First-principles data

* Ge1 Hf1 O4 in P-4m2, #115: DFT (PBEsol) lowest optical phonon frequency at Γ (imaginary shown as negative) -69.26 cm^-1
* C3 Pb2 Si3 Sn2 in R3m, #160: DFT-LDA electronic density of states near the Fermi level (within about 0.2 eV) 0.227 states/eV per atom
* Ge5 Sn3 in P3m1, #156, +1% axial strain in the [1-100] direction: DFT (PBE) ΔE vs. the undeformed cell 0.576 meV/atom, uniaxial stress σ (positive in tension) 0.787 GPa
* Cu2 F3 in R-3c, #167, using the Ag$_{2}$F$_{3}$ cell parameters: HSEsol calculated E$_{gap}$ 0.00 eV
* Zr7P4O8 in P-1: PBE0@PBE calculated E$_{gap}$ 2.01 eV
* TaNbS5 in Pm: DFT (PBEsol) (remark: doubtful: it includes the strain energy of another functional's geometry) formation energy -0.65 eV/atom
* Sb2 Se1 Te2, atomically thin sheet, in-plane strain: +0.75%, biaxial: DFT-LDA (remark: doubtful) electron affinity (EA) 4.87 eV
* S7 Se1 Sn2 Ti2 in P3m1, #156: PET-OMat-S+D3(BJ) (machine-learned potential) formation energy -0.91 eV/atom
* Ga4AlP5 in R3m: GFN1-xTB (tight binding) atomic volume 22.3 Å³ per atom
* S1 Se3 W2 in P3m1, #156, ε$_{biax}$ = -0.75% in the (0001) plane: PBE+D3(BJ) (remark: without LO-TO splitting) highest-frequency Γ mode without LO–TO splitting 415 cm^-1
* beta-HgS: DFT (r2SCAN) (remark: without LO-TO splitting) highest-frequency Γ mode without LO–TO splitting 156 cm^-1; vs observed: HgS (F-43m): highest zone-centre phonon 177 cm⁻¹ (film, optical spectra)
* B4 Co2 Fe1 Ni1 in Pm, #6: PET-OMat-S (machine-learned potential) (remark: without LO-TO splitting) highest-frequency Γ mode without LO–TO splitting 724 cm^-1
* CuAu-ordered InGaP2 in P-4m2: B3LYP calculated E$_{g}$ (direct) 1.875 eV; vs observed: Ga0.5In0.5P (alloy, F-43m): band gap 1.92 eV (298 K, totally disordered alloy, near 1:1 Ga:In)
* Al2 La1 O6 Y1 in I-42m, #121: revTPSS electron effective mass m* 0.61 mₑ
* Ge4 Ni3 Pt1 Ru3 in P3m1, #156, ε$_{biax}$ = -2.25% in the (0001) plane: MACE-MPA-0 (machine-learned potential) ΔE vs. the undeformed cell 12.82 meV/atom, direction-averaged in-plane stress σ$_{ip}$ (positive for tension) -6.237 GPa
* Hf1 O8 Zr3 in P1, #1: DFT (PBE) largest Hf–ligand distance in the first coordination shell 2.265 Å